DFT results

## trigonal Ti$_{2}$CH$_{2}$ (space group P$\bar{3}$m1, trigonal)
DFT (r2SCAN) results
compression modulus: 193 GPa

## K2MgF4 (space group I4/mmm)
r²SCAN+rVV10 results
compression modulus: 57 GPa

## KHTeO4 (space group C2/c)
DFT (r2SCAN) results
compression modulus: 58 GPa

## orthorhombic Pd$_{3}$Te$_{2}$ (space group Cmcm, orthorhombic)
DFT (r2SCAN) results
compression modulus: 115 GPa

## rhombohedral AgTa(BO$_{3}$)$_{2}$ (space group R$\bar{3}$, rhombohedral)
DFT (r2SCAN) results
compression modulus: 90 GPa

## tetragonal Tl$_{2}$HgSnSe$_{4}$ (space group I$\bar{4}$2m, tetragonal)
r²SCAN+rVV10 results
compression modulus: 31 GPa

## orthorhombic CaFe$_{2}$B$_{6}$ (space group Immm, orthorhombic)
DFT (r2SCAN) results
compression modulus: 204 GPa

## trigonal TmAu$_{3}$In$_{2}$ (space group P$\bar{3}$m1, trigonal)
DFT-PBE results
compression modulus: 83 GPa

## hexagonal vanadium diboride
DFT (r2SCAN) results
compression modulus: 296 GPa
experiment: bulk modulus 262 GPa (high-pressure X-ray diffraction)

## cubic lithium hexaboride (LiB$_{6}$) (space group Pm$\bar{3}$m, cubic)
DFT-PBE results
compression modulus: 135 GPa

## orthorhombic PrRe$_{2}$Si$_{2}$ (space group Imma, orthorhombic)
DFT-PBE results
compression modulus: 142 GPa

## La3Zn11 (space group Immm)
DFT-PBE results
compression modulus: 64 GPa

## orthorhombic HgTlAs (space group Pnma, orthorhombic)
r²SCAN+rVV10 results
compression modulus: 50 GPa

## rhombohedral Zr$_{2}$B$_{2}$H$_{3}$ (space group R$\bar{3}$m, rhombohedral)
DFT-PBE results
compression modulus: 193 GPa

## cubic MgPd$_{2}$Al (space group Fm$\bar{3}$m, cubic), no spin
DFT (r2SCAN) results
compression modulus: 137 GPa

## cubic LaZn$_{2}$ (space group Fd$\bar{3}$m, cubic)
DFT-PBE results
compression modulus: 57 GPa